formula  symmetry  system  measured  theory  V/N [Å³ per atom]
InGa3PSb3  Pmm2  -  -  vdW-DF-C09  28.2
Ti4Mo  I4/m, no. 87  +1% [100] uniaxial strain  -  PET-OMat-S (machine-learned potential)  16.9
Ni3Bi2Te2  C2/m, no. 12  -  -  PBEsol  20.2
TaIr3  R-3m  -  TaIr3 (Pm-3m): volume 14.70 Å³/atom (diffraction)  r2SCAN  14.8